Computed values

cubic gallium(III) arsenide
functional: RPBE
longitudinal sound velocity: 4.67 km/s
transverse acoustic velocity: 2.82 km/s
θ_Debye: 318 K
lab value: longitudinal speed of sound = 5.15 km/s (acoustic velocity for backward Brillouin scattering), transverse speed of sound = 3.35 km/s (300 K), Debye temperature = 358 K (single crystal, 200 K, calorimetric)

L12 ZrRh3
functional: r2SCAN
longitudinal sound velocity: 5.98 km/s
transverse acoustic velocity: 3.32 km/s
θ_Debye: 442 K
lab value: Debye temperature = 436 K (calorimetric)

diamond cubic elemental silicon
functional: rVV10
longitudinal sound velocity: 8.69 km/s
transverse acoustic velocity: 5.30 km/s
θ_Debye: 632 K
lab value: longitudinal speed of sound = 8.98 km/s (cubic, 0 K), transverse speed of sound = 5.84 km/s (approximate), Debye temperature = 645 K (single crystal, 280 K)

rock-salt lead sulphide
functional: LDA
longitudinal sound velocity: 3.69 km/s
transverse acoustic velocity: 2.04 km/s
θ_Debye: 220 K
lab value: longitudinal speed of sound = 3450 m/s (300 K, ultrasonic pulse-echo), transverse speed of sound = 1900 m/s (300 K, ultrasonic pulse-echo), Debye temperature = 227 K (cubic, single crystal)

normal spinel magnesium aluminum oxide
functional: BEEF-vdW
longitudinal sound velocity: 9.51 km/s
transverse acoustic velocity: 5.36 km/s
θ_Debye: 816 K
lab value: longitudinal speed of sound = 9.785 km/s (spinel, 298 K, zero-pressure intercept of fit to high-pressure data, sideband fluorescence), transverse speed of sound = 5.65 km/s (spinel), Debye temperature = 879 K (spinel, 298 K, from elastic constants, from room-temperature elastic data)

ErAG (Er3Al5O12) (space group Ia-3d)
functional: MS2
longitudinal sound velocity: 7.23 km/s
transverse acoustic velocity: 4.15 km/s
θ_Debye: 625 K
lab value: Debye temperature = 630 K

platinum diarsenide (PtAs2) (space group Pa-3)
functional: PBEsol
longitudinal sound velocity: 5.10 km/s
transverse acoustic velocity: 2.93 km/s
θ_Debye: 369 K
lab value: Debye temperature = 325 K (approximate)

auricupride (Cu3Au)
functional: AM05
longitudinal sound velocity: 4.42 km/s
transverse acoustic velocity: 2.14 km/s
θ_Debye: 303 K
lab value: Debye temperature = 285 K (ordered L1_2, calorimetric)

rutile manganese difluoride
functional: r²SCAN+D3
remark: D3 may have made this false
longitudinal sound velocity: 5.84 km/s
transverse acoustic velocity: 2.64 km/s
θ_Debye: 364 K
lab value: longitudinal speed of sound = 5.779 km/s (rutile, 300 K, Hill average of single-crystal constants, pulse ultrasonic), transverse speed of sound = 2.802 km/s (rutile, 298 K, isotropic Hill average from single-crystal elastic constants, ultrasonic pulse), Debye temperature = 392.4 K (rutile, 293 K, from elastic constants, Hill average of single-crystal constants, pulse ultrasonic)

rock-salt LiCl (space group Fm-3m)
functional: PBE
longitudinal sound velocity: 5.35 km/s
transverse acoustic velocity: 3.14 km/s
θ_Debye: 400 K
lab value: longitudinal speed of sound = 5.273 km/s (rock salt, 295 K, Hill average of measured single-crystal constants, ultrasonic pulse), transverse speed of sound = 3.052 km/s (rock salt, 295 K, Hill average of single-crystal constants, ultrasonic pulse), Debye temperature = 422 K (calorimetric, low-temperature limit)

zinc-blende GaP (space group F-43m)
functional: BLYP
longitudinal sound velocity: 5.85 km/s
transverse acoustic velocity: 3.60 km/s
θ_Debye: 420 K
lab value: longitudinal speed of sound = 6.3 km/s, transverse speed of sound = 3.75 km/s, Debye temperature = 445 K (cubic, 300 K)

sodium bromate (NaBrO3) (space group P2_13)
functional: RPBE
longitudinal sound velocity: 3.33 km/s
transverse acoustic velocity: 1.95 km/s
θ_Debye: 247 K
lab value: longitudinal speed of sound = 3.945 km/s (cubic, single crystal, 300 K, Hill average of single-crystal constants, adiabatic, ultrasonic pulse), transverse speed of sound = 2.236 km/s (cubic, single crystal, 300 K, Hill average of single-crystal constants, adiabatic, ultrasonic pulse), Debye temperature = 247 K

titanium aluminium carbide 312 (Ti3AlC2) (space group P6_3/mmc)
functional: revTPSS
longitudinal sound velocity: 9.01 km/s
transverse acoustic velocity: 5.63 km/s
θ_Debye: 793 K
lab value: longitudinal speed of sound = 8.88 km/s (polycrystal, ultrasonic pulse-echo), transverse speed of sound = 5440 m/s (312 MAX phase), Debye temperature = 758 K (polycrystal, from elastic constants, ultrasonic pulse-echo)

ytterbium hexaboride (YbB6) (space group Pm-3m)
functional: revPBE+D3
longitudinal sound velocity: 6.86 km/s
transverse acoustic velocity: 3.83 km/s
θ_Debye: 538 K
lab value: Debye temperature = 274 K

fcc iridium
functional: LDA
longitudinal sound velocity: 5.67 km/s
transverse acoustic velocity: 3.30 km/s
θ_Debye: 453 K
lab value: longitudinal speed of sound = 5380 m/s (fcc, 293 K), transverse speed of sound = 3.05 km/s (fcc), Debye temperature = 425 K (fcc, 0 K)

β-lead difluoride
functional: LAK
longitudinal sound velocity: 3.75 km/s
transverse acoustic velocity: 1.77 km/s
θ_Debye: 227 K
lab value: longitudinal speed of sound = 3.407 km/s (fluorite, 298 K, Hill average of single-crystal elastic constants, resonance), transverse speed of sound = 1.7 km/s (fluorite, 298 K, Hill average of single-crystal elastic constants, resonance), Debye temperature = 218.8 K (fluorite, single crystal, 298 K, from elastic constants, from Hill average velocities, resonance)

ferroselite (iron diselenide)
functional: AM05
longitudinal sound velocity: 6.08 km/s
transverse acoustic velocity: 3.72 km/s
θ_Debye: 485 K
lab value: Debye temperature = 366 K (calorimetric, near 0 K, from T^3 law)

lanthanum oxysulphate (La2O2(SO4)) (space group C2/c)
functional: rVV10
longitudinal sound velocity: 5.54 km/s
transverse acoustic velocity: 2.78 km/s
θ_Debye: 384 K
lab value: Debye temperature = 360 K (powder, calorimetric, common value for Y, La and Eu compounds, +/-50 K, heat-pulse calorimetry)

marcasite-type RuSb2 (space group Pnnm)
functional: AM05
longitudinal sound velocity: 5.18 km/s
transverse acoustic velocity: 3.05 km/s
θ_Debye: 361 K
lab value: Debye temperature = 359 K (single crystal, calorimetric, specific heat)

YAuGe (space group P6_3mc)
functional: LAK
longitudinal sound velocity: 4.09 km/s
transverse acoustic velocity: 2.25 km/s
θ_Debye: 267 K
lab value: Debye temperature = 289 K (calorimetric, T^3 term of the low-temperature specific heat)

α-calcium metal
functional: revPBE
longitudinal sound velocity: 4.24 km/s
transverse acoustic velocity: 2.34 km/s
θ_Debye: 213 K
lab value: longitudinal speed of sound = 4180 m/s (α (Cu type, fcc)), transverse speed of sound = 2.49 km/s, Debye temperature = 230 K (fcc, 298 K, calorimetric)

iron trigallide (FeGa3) (space group P4_2/mnm)
functional: PBEsol
longitudinal sound velocity: 5.51 km/s
transverse acoustic velocity: 3.21 km/s
θ_Debye: 424 K
lab value: Debye temperature = 382 K (single crystal, calorimetric, T^3 term of heat capacity below 3 K)

hcp zirconium
functional: r²SCAN+rVV10
longitudinal sound velocity: 4.83 km/s
transverse acoustic velocity: 2.52 km/s
θ_Debye: 293 K
lab value: longitudinal speed of sound = 4650 m/s (hexagonal, 298 K), transverse speed of sound = 2.25 km/s (polycrystal, 293 K), Debye temperature = 290 K (compiled low-temperature limit)

hexagonal close-packed zinc metal
functional: revPBE
longitudinal sound velocity: 3.87 km/s
transverse acoustic velocity: 2.18 km/s
θ_Debye: 281 K
lab value: longitudinal speed of sound = 4187 m/s (293 K, rolled), transverse speed of sound = 2421 m/s (293 K), Debye temperature = 308 K (calorimetric, from low-temperature specific heat)

rock-salt europium(II) telluride (space group Fm-3m)
functional: vdW-DF-cx
longitudinal sound velocity: 3.24 km/s
transverse acoustic velocity: 1.93 km/s
θ_Debye: 190 K
lab value: Debye temperature = 140 K (calorimetric, specific heat)

ZB indium(III) arsenide
functional: LDA
longitudinal sound velocity: 4.12 km/s
transverse acoustic velocity: 2.21 km/s
θ_Debye: 242 K
lab value: longitudinal speed of sound = 4.2 km/s, transverse speed of sound = 2.35 km/s, Debye temperature = 249 K (sphalerite, 0 K)

ZnWO4 (space group P2/c)
functional: r2SCAN
longitudinal sound velocity: 5.44 km/s
transverse acoustic velocity: 2.64 km/s
θ_Debye: 394 K

rock-salt rubidium iodide (space group Fm-3m)
functional: LAK
longitudinal sound velocity: 2.48 km/s
transverse acoustic velocity: 1.32 km/s
θ_Debye: 110 K
lab value: longitudinal speed of sound = 2.245 km/s (298 K), transverse speed of sound = 1.198 km/s (298 K), Debye temperature = 103 K (from elastic constants)

ThCr2Si2-type BaPd2As2 (space group I4/mmm)
functional: revTPSS
longitudinal sound velocity: 3.91 km/s
transverse acoustic velocity: 2.19 km/s
θ_Debye: 261 K
lab value: BaPd2As2 (ThCr2Si2-type tetragonal, I4/mmm): Debye temperature = 144 K (single crystal, calorimetric, specific heat)

half-Heusler titanium nickel stannide
functional: AM05
longitudinal sound velocity: 5.68 km/s
transverse acoustic velocity: 3.18 km/s
θ_Debye: 412 K
lab value: Debye temperature = 417 K (calorimetric, low-temperature specific heat)

cubic Y2O3 (space group Ia-3)
functional: rev-vdW-DF2
longitudinal sound velocity: 6.77 km/s
transverse acoustic velocity: 3.59 km/s
θ_Debye: 485 K
lab value: longitudinal speed of sound = 6.876 km/s (polycrystal, 99.99% dense, ultrasonic pulse-echo), transverse speed of sound = 3.67 km/s (polycrystal, 99.99% dense, ultrasonic pulse-echo), Debye temperature = 460 K (approximate)

Tl2Ba2CaCu2O8 (space group I4/mmm)
functional: PBE
longitudinal sound velocity: 4.37 km/s
transverse acoustic velocity: 2.43 km/s
θ_Debye: 323 K
lab value: Debye temperature = 250 K (calorimetric, low-temperature limit, approximate)